First-principles data

Calculations on LaAlTeO6 [P-6c2] with HSE06 hybrid DFT yield a calculated Eg^dir of 5.72 eV. Calculations on ZnSb3O8 [P-421m] with r2SCAN meta-GGA yield a ρ of 6.49 g/cm3, a decomposition energy (negative if stable) of 85 meV per atom, a cohesive energy of the solid of 4.15 eV per atom and a DOS(EF) of 0.12 per eV per atom. With r2SCAN+rVV10, we obtain for Se2S [C2] a largest eigenvalue of κ_lat (r2SCAN, phonon BTE, T = 300 K) of 2.25 W/m·K. With rev-vdW-DF2, we obtain for Ge2Te3 [P-3m1] an atomic volume of 27.6 A^3/atom. Calculations on δ-NiIn [Pm-3m] with r2SCAN meta-GGA yield an E_form of -0.12 eV per atom. In the lab, NiIn (P6/mmm) shows a formation enthalpy of -47.35 kJ/mol (298.15 K, experimental value quoted from Schmid). Calculations on TaRu [P4/mmm] with r2SCAN meta-GGA yield a bulk modulus B of 270 GPa. With r2SCAN meta-GGA, we obtain for a (0 0 1)-oriented surface of La2Rh3PdGe4 [P-4m2] a surface energy σ of 1.12 J m-2. With HSE06 hybrid DFT, we obtain for rhombohedral arsenic(III) telluride a calculated Eg of 0.41 eV. Measurements on As2Te3 (C2/m) find a band gap of 1.0 eV (298 K). Calculations on Ac4IrCSeI [Pm] with r2SCAN meta-GGA yield an atomic volume of 32.8 A^3/atom. With r2SCAN meta-GGA, we obtain for Ba3Al2ThO8 [P21/c] a ρ of 5.85 g/cm3, a decomposition energy (negative if stable) of 51 meV per atom and a cohesive energy of the solid of 6.31 eV per atom. Calculations on CaCeP2 [I41/amd] with the Hubbard-I limit (on PBEsol, with multiplets scaled to measurement) yield a f-ion oxidation state (Hubbard-I) of 3 and a Hubbard-I excitation energy for fⁿ → fⁿ⁺¹ + valence-band hole of 5.1 eV. Calculations on Sc2ZrTiN4 [R-3m] with r2SCAN meta-GGA yield an E_form of -2.06 eV per atom. With r2SCAN meta-GGA, we obtain for NaTaSe2 [P63/mmc] a bulk modulus B of 72 GPa. With r2SCAN meta-GGA, we obtain for ZrCu6Ga6 [Immm] a shear modulus of 73 GPa and a modulus of elasticity of 185 GPa. With r2SCAN+rVV10, we obtain for the (110) surface of CsW2(NO2)F14 [Pa-3] (remark: perhaps lowered by a distortion) a surface energy σ of 0.23 J m-2. With r2SCAN meta-GGA, we obtain for Ta2ReAu3 [P4/mmm] a bulk modulus B of 206 GPa.